{"formula": "CaBe₅As₄", "sg": "P-3m1", "xc": "hybrid DFT (HSE06)", "effective mass of electrons [mₑ]": 0.44}
{"formula": "K₂InScS₄", "sg": "P-3m1", "xc": "r2SCAN0", "calculated minimum vertical band gap [eV]": 4.226}
{"formula": "Ge₇S₂Se₂Te₃", "sg": "C2/m", "xc": "DFT (r2SCAN)", "lowest zone-centre optic mode frequency (negative when imaginary) [cm-1]": -141.8}
{"formula": "MoAlB4", "sg": "Immm", "xc": "PET-OMat-S (machine-learned potential)", "cell volume per atom [Å³/atom]": 9}
{"formula": "Sc2ZnAl3", "sg": "P63/mmc", "xc": "hybrid DFT (HSE06)", "electronic density of states near the Fermi level (within about 0.4 eV) [states/eV per atom]": 0.551, "G_H [GPa]": 64.58, "Hill Young's modulus E_H [GPa]": 156.1, "elastic stiffness c11 [GPa]": 181.7, "elastic stiffness c12 [GPa]": 46.44, "elastic stiffness c13 [GPa]": 46.54}
{"formula": "Sc₂AlN", "sg": "P6₃/mmc", "xc": "DFT-PBEsol", "electronic density of states near the Fermi level (within about 0.2 eV) [states/eV per atom]": 0.573, "G_H [GPa]": 78.92, "Hill Young's modulus E_H [GPa]": 191.7, "elastic stiffness c11 [GPa]": 220.6, "elastic stiffness c12 [GPa]": 64.13, "elastic stiffness c13 [GPa]": 51.98}
{"formula": "BaPbLu4O8", "sg": "Amm2", "case": "-1.5% biaxial strain in the (001) plane", "xc": "DFT (r2SCAN)", "d_max from Pb to its first coordination shell [angstrom]": 2.405, "strain perpendicular to the (001) plane [%]": 1.258}
{"formula": "TeO₂", "sg": "C2/c", "xc": "BEEF-vdW", "remark": "doubtful: it relaxed to a cell whose proportions differ from the given one's by over 8%", "lowest zone-centre optic mode frequency (negative when imaginary) [cm-1]": 109.8}
{"formula": "Ta₄NbBi", "sg": "Amm2", "xc": "DFT-PBEsol", "cell volume per atom [Å³/atom]": 19}
{"formula": "TaAu₄", "sg": "I4/m", "xc": "DFT (r2SCAN)", "unit cell dimension a [angstrom]": 6.396, "c [angstrom]": 4.229, "crystal density [g cm⁻³]": 18.60, "average nearest-neighbor distance [angstrom]": 2.835, "average bond length from Ta to its 12 closest atoms [angstrom]": 2.889}
{"formula": "Cu₂GeO₃", "sg": "Cc", "xc": "DFT-PBEsol", "remark": "doubtful: the gap is so narrow that the bands may be crossed or inverted", "calculated minimum vertical band gap [eV]": 0.270}
{"formula": "GaSc2BP4", "sg": "Pm", "xc": "DFT-PBEsol", "lowest zone-centre optic mode frequency (negative when imaginary) [cm-1]": 71.41}
{"formula": "MgPtSi", "sg": "F-43m", "xc": "DFT-PBEsol", "remark": "without LO-TO splitting", "highest phonon wavenumber at q = 0 (without LO–TO splitting) [cm-1]": 309}
{"formula": "Hf5S2Se6Te2", "sg": "P3m1", "xc": "rVV10", "calculated electronic band gap [eV]": 0.0}
{"formula": "Au₂SnSb", "sg": "R-3m", "case": "biaxial ε_∥ = -1.5%, (11-20) plane", "xc": "hybrid DFT (HSE06)", "cell volume per atom [Å³/atom]": 23}
{"formula": "tetragonal Ag₂CdI₄", "sg": "I-42m", "case": "biaxial ε_∥ = +2.4%, (100) plane", "xc": "DFT-PBEsol", "ε_s": 7}
{"formula": "ScGaF₆", "sg": "R-3", "xc": "HLE17", "effective mass of electrons [mₑ]": 2.61}
{"formula": "VZn3", "sg": "Cmcm", "xc": "hybrid DFT (HSE06)", "calculated electronic band gap [eV]": 0.0}
{"formula": "MgPd5", "sg": "Cmmm", "case": "-1.2% biaxial strain in the (001) plane", "xc": "DFT (r2SCAN)", "remark": "without LO-TO splitting", "highest phonon wavenumber at q = 0 (without LO–TO splitting) [cm-1]": 266}
{"formula": "Ir", "sg": "R-3m", "xc": "MS2", "electronic density of states near the Fermi level (within about 0.2 eV) [states/eV per atom]": 1.020, "Fermi-surface average of v_F [10⁵ m/s]": 5.534}
{"formula": "LiNO₃", "sg": "R-3c", "xc": "vdW-DF2", "lowest zone-centre optic mode frequency (negative when imaginary) [cm-1]": 142.7}
{"formula": "BaMgCu", "sg": "P-6m2", "xc": "DFT (r2SCAN)", "cell volume per atom [Å³/atom]": 31}
{"formula": "2H-SnS2", "sg": "P-3m1", "case": "at 4.5 GPa", "xc": "r2SCAN+D3(BJ)", "remark": "doubtful: two programs disagree under rev-vdW-DF2", "lattice thermal conductivity κ_L along c at 300 K [W m-1 K-1]": 5.762, "expt.": "SnS2 (P-3m1): thermal conductivity = 3.45 W/(m K) (nanostructure, 16 nm, in the basal plane, 295 K, microfabricated thermoelectric measurement platform)"}
{"formula": "Cs₂TaNbO₆", "sg": "Imm2", "xc": "DFT-PBEsol", "remark": "doubtful: it relaxed to a cell whose proportions differ from the given one's by over 8%", "harmonic average of the effective mass of holes over crystal directions [mₑ]": 2.305}
{"formula": "AlN", "sg": "F-43m", "case": "[001] axis strained uniaxially by +3%", "xc": "MEAM (force field)", "cell volume per atom [Å³/atom]": 10, "expt.": "unstrained AlN (P63mc): volume = 10.43 Å³/atom (diffraction)"}
{"formula": "AuAgZnIn", "sg": "F-43m", "xc": "PET-OMAD-S (machine-learned potential)", "lowest zone-centre optic mode frequency (negative when imaginary) [cm-1]": 74.54}
{"formula": "1T-MnSe₂", "sg": "P-3m1", "xc": "r2SCAN+rVV10", "unit cell dimension a [angstrom]": 3.572, "c [angstrom]": 5.664, "crystal density [g cm⁻³]": 5.648, "average nearest-neighbor distance [angstrom]": 2.486, "minimum distance from Se to its nearest neighbors [angstrom]": 2.486, "d_max from Se to its first coordination shell [angstrom]": 2.486}
{"formula": "Sc₂InAlN₄", "sg": "R-3m", "xc": "HSE12", "calculated minimum vertical band gap [eV]": 3.757}
{"formula": "KTaO3", "sg": "Pm-3m", "case": "started as Pm-3m", "xc": "DSH", "calculated minimum vertical band gap [eV]": 5.074, "expt.": "smallest direct gap = 4.35 eV (single crystal, spectroscopic ellipsometry)"}
{"formula": "HfZrCo₄", "sg": "F-43m", "xc": "DFT-PBEsol", "Poisson's ratio from the Hill-averaged bulk and shear moduli": 0.291, "polycrystalline longitudinal sound velocity [km s⁻¹]": 5.723, "polycrystalline transverse sound velocity [km s⁻¹]": 3.106, "Debye temperature (elastic) [K]": 438.5}
{"formula": "Sr2ZnTe2F2", "sg": "P-4m2", "xc": "DFT (r2SCAN)", "unit cell dimension a [angstrom]": 4.242, "c [angstrom]": 9.341, "crystal density [g cm⁻³]": 5.275, "average nearest-neighbor distance [angstrom]": 2.574, "minimum distance from Te to its nearest neighbors [angstrom]": 2.665, "d_max from Te to its first coordination shell [angstrom]": 2.665}
{"formula": "Ba2HfS4", "sg": "I4/mmm", "xc": "HISS+SOC", "calculated minimum vertical band gap [eV]": 2.154}